Simulation summary

HSE06@PBE predicts that GaAlO$_3$ (No. 9) has a computed smallest direct gap of 5.229 eV. Experiment gives GaAlO3 (alloy, R-3c) a band gap of 6.45 eV (film, XPS energy-loss onset).
GGA-PBEsol predicts that a (11$\bar{2}$0)-oriented InGaAsP surface (No. 156) (6.2-Å-thick slab) has a computed smallest direct gap of 1.423 eV.
HSE gives a 2D sheet of platinum disulphide (No. 164) (1-layer) a computed smallest direct gap of 2.836 eV.
LDA predicts that a 2D sheet of PtPBr (No. 156) (N = 2 layers) has a computed smallest direct gap of 1.568 eV.
LDA (VWN) predicts that SnPtS$_4$ (No. 10) has a computed smallest direct gap of 0.988 eV.
r²SCAN gives a (001)-oriented hafnium titanate surface (No. 13) (5.1-Å-thick slab) a computed smallest direct gap of 3.356 eV.
HSEsol gives zirconium chloronitride (No. 166) a computed smallest direct gap of 3.205 eV. As measured, it has a smallest direct gap of 3.4 eV (at an unstated temperature, by optical absorption).
rev-vdW-DF2 gives GeSb$_2$S$_2$Te$_2$ (No. 160) a computed smallest direct gap of 0.773 eV.
HSE predicts that the (11-20) surface of CsRbTiF6 (P3m1) (12.1 Å film) has a computed smallest direct gap of 6.631 eV.
GGA-PBEsol gives the (001) surface of LiGaO2 (P41212) (9.6 Å film) a computed smallest direct gap of 2.657 eV. In experiments on bulk LiGaO2 (orthorhombic, Pna21), the band gap is 5.6 eV.
rev-vdW-DF2 predicts that a (001)-oriented orthorhombic barium dichloride surface (14.0-Å-thick slab) has a computed smallest direct gap of 4.886 eV.
r²SCAN predicts that a (11$\bar{2}$0)-oriented CdGa$_4$As$_4$S surface (No. 160) (4.0-Å-thick slab) has a computed smallest direct gap of 2.279 eV.